DFT results

Crystal, Space group, Case, Theory, Remark, Result, measured
Fe4LaCa3C4, I4mm, -, HISS, -, density of states N(E) averaged over approximately EF ± 0.4 eV 0.317 states/eV per atom, -
Zn6SeSTe4, I222, -, PET-OMAD-S (machine-learned potential), -, formation energy -0.35 eV per atom, -
Mo5Sc, P4/mmm, -, PET-OMAD-S (machine-learned potential), -, V/N 16.0 Å³ per atom, -
BaSrPd2Zn2, P-3m1, -, LDA, -, formation energy -0.51 eV per atom, -
Pb3SnCa2Te6, C2, -, GGA-PBEsol, doubtful: it relaxed to a cell whose proportions differ from the given one's by over 8%, mean clamped-ion dielectric constant 18.30; polarization-averaged long-wavelength refractive index 4.278, -
wurtzite BP, -, -3% biaxial strain in the (0001) plane, M06-HF, -, theoretical smallest direct gap 7.521 eV, "BP (F-43m): smallest direct gap = 4.25 eV (film, photo- and electroreflectance)"
Sc2Se3, P21/m, -, LDA, -, V/N 22.8 Å³ per atom, -
LaAuGa2Al4, P4/mmm, -, HSE06, -, bulk modulus 89 GPa, -
ilmenite-type LiAsO3, R-3, -, GW (G0W0 from r2SCAN), -, theoretical smallest direct gap 6.934 eV, -
HfPtZnCu, I-4m2, -, GGA-PBEsol, -, min. optical phonon freq. at Γ (imag. as negative) 114.2 cm-1, -
SnO2, P1, -, optB88-vdW, -, theoretical energy gap 2.31 eV, "SnO2 (phase not stated): band gap = 3.6 eV (bulk, approximate)"
Cu2Sb-type AlMnGe, -, at 15 GPa, LDA, -, net magnetic moment μ 0.62 Bohr magnetons per atom, "AlMnGe (Cu2Sb type, P4/nmm) at ambient pressure: saturation moment per atom = 0.567 μB"
CaNa2GeCl6, R3, -, GGA-PBEsol, -, mh* (harmonic average over directions) 2.688 mₑ; GH 10.76 GPa; Hill-averaged Young's modulus 28.71 GPa; elastic stiffness constant C11 42.01 GPa; elastic stiffness constant C12 22.56 GPa, -
Ga2NbSn3N2, P3m1, -, r²SCAN, -, theoretical energy gap 0.00 eV, -
Ru2GeAl, P4/mmm, -, GGA-PBEsol, -, min. optical phonon freq. at Γ (imag. as negative) 105.6 cm-1, -
NbCdGa2, P4/mmm, on the lattice of HfCdGa2, LDA, -, theoretical energy gap 0.00 eV, -
InTi2C MAX phase, -, +1.2% biaxial strain in the (10-10) plane, r²SCAN, -, density of states N(E) averaged over approximately EF ± 0.2 eV 0.297 states/eV per atom; strain energy per atom 4.089 meV atom⁻¹; average in-plane stress (tensile positive) 3.579 GPa, -
Cs2Li4Br5Cl, I-42m, at 0.5 GPa, AM05, -, theoretical smallest direct gap 4.727 eV, -
ZrGa2ZnN4, I-4, -, PBEsol0, -, bulk modulus 184 GPa, -
GeS2, P2_1/c, -, r2SCAN+D3(BJ), -, V/N 24.3 Å³ per atom, GeS2 (I-42d): volume = 22.88 Å³/atom (diffraction)
BaGaAlSe4, P4/nbm, "+1.5% biaxial strain in the (001) plane, other dimensions held", MACE-MPA-0 (machine-learned potential), -, min. optical phonon freq. at Γ (imag. as negative) 34.85 cm-1, -
AgCr2BiBr8, I422, -, HSE06, not the ground state; doubtful: two programs disagree under PBEsol, max. atomic spin moment ms 3.717 μ_B, -
CuNb4, Fmmm, -, PET-OMat-S (machine-learned potential), -, V/N 17.2 Å³ per atom, -
Ag2Y2Sr3O5Se2, I4/mmm, -, SevenNet-l3i5 (machine-learned potential), -, V/N 19.4 Å³ per atom, -